DFT results

According to r2SCAN, Ba2CoZr3F20 in P1 has a volume per atom of 14.9 Å3/atom.
At the r2SCAN level, Fe8Co in R-3 shows a volume per atom of 11.6 Å3/atom.
According to LDA, ZrTi2 in P6/mmm has a volume per atom of 18.0 Å3/atom.
At the HSE06 level, CsC2AsH6Se2 in C2/c shows a volume per atom of 19.5 Å3/atom. Experiment gives it a volume of 18.13 Å³/atom (292 K, diffraction).
According to rev-vdW-DF2, ScIn2Se4 in R-3m has a volume per atom of 27.7 Å3/atom.
According to r2SCAN, NdCuSb2 in P4/nmm has a volume per atom of 24.1 Å3/atom. Experimentally, it has a volume of 23.15 Å³/atom (diffraction).
At the r2SCAN level, Y2Pd3Al5 in Ibam shows a volume per atom of 18.4 Å3/atom.
According to r2SCAN, Y5PdSe4 in C2/m has a volume per atom of 24.2 Å3/atom.
According to r2SCAN, Ca3Pt4Al7 in I4/mmm has a volume per atom of 19.1 Å3/atom.
According to r2SCAN, Ca3LaPd4 in Amm2 has a volume per atom of 23.9 Å3/atom.
According to r2SCAN, Ba2NiReO6 in Fm-3m has a volume per atom of 13.0 Å3/atom.
According to r2SCAN+rVV10, Au2Sn3 in P63/mmc has a volume per atom of 23.9 Å3/atom.
According to PBEsol, AgCd2AlS4 in I-42m has a volume per atom of 22.6 Å3/atom.
According to r2SCAN, Ba2InO3Br in P4/nmm has a volume per atom of 20.2 Å3/atom.
According to r2SCAN+rVV10, scheelite-type KReO4 has a volume per atom of 16.3 Å3/atom. When it is measured, the volume is 16.92 Å³/atom (diffraction).
At the PBEsol level, Sr7Mg16CdP16 in P-3m1 shows a volume per atom of 22.4 Å3/atom.
According to r2SCAN+rVV10, ordered Mg0.5Cd0.5GeP2 in I-4 has a volume per atom of 22.0 Å3/atom.
At the r2SCAN+rVV10 level, BaCu2O2 in I41/amd shows a volume per atom of 16.2 Å3/atom. As measured, it has a volume of 16.48 Å³/atom (diffraction).
According to r2SCAN, U2Ru2Sn in P4/mbm (NM calculation) has a volume per atom of 19.6 Å3/atom.
According to r2SCAN, Sr15MnGe16O48 in Cm has a volume per atom of 11.0 Å3/atom.
At the r2SCAN+rVV10 level, Y5AsTe4 in R-3m shows a volume per atom of 28.0 Å3/atom.
According to r2SCAN+rVV10, Cu8Si in I4/mmm has a volume per atom of 11.4 Å3/atom.
At the r2SCAN+U level, BaNd2NiO5 in Immm shows a volume per atom of 14.9 Å3/atom. Experimentally, it has a volume of 14.70 Å³/atom (diffraction).
At the HSE06 level, BaCu3S3 in Cmcm shows a volume per atom of 19.8 Å3/atom.
At the r2SCAN level, Y2Fe2Co15 in R-3m shows a volume per atom of 12.7 Å3/atom.
According to r2SCAN+rVV10, Ca3PdPt8 in R3m has a volume per atom of 17.8 Å3/atom.
According to r2SCAN, Co2CrAl in Fm-3m has a volume per atom of 11.4 Å3/atom.
At the r2SCAN+rVV10 level, Sn(CO3)2 in Pa-3 shows a volume per atom of 11.7 Å3/atom.
At the r2SCAN level, Ba24Sr7MnO32 in R3m shows a volume per atom of 20.4 Å3/atom.
According to r2SCAN, Cu2ZnSnTe3Se in P1 has a volume per atom of 27.2 Å3/atom.
According to r2SCAN, InAsF6 in R-3 has a volume per atom of 15.1 Å3/atom.
According to HSE06, cubic perovskite SrTiO3 has a volume per atom of 11.8 Å3/atom. As measured, it has a volume of 11.91 Å³/atom (diffraction).